DFT results

Q: What does HSE06@PBE give for a (001) slab of S₂Sn in Fd3̄m, cubic (film thickness 5.3 Å)?
A: The E_vac − E_VBM is 6.65 eV.
In experiments on S2Sn (2H polytype, hexagonal layered, P-3m1), the ionisation energy is 6.44 eV (single crystal, (001) face, 300 K, XPS valence band and secondary electron cut-off).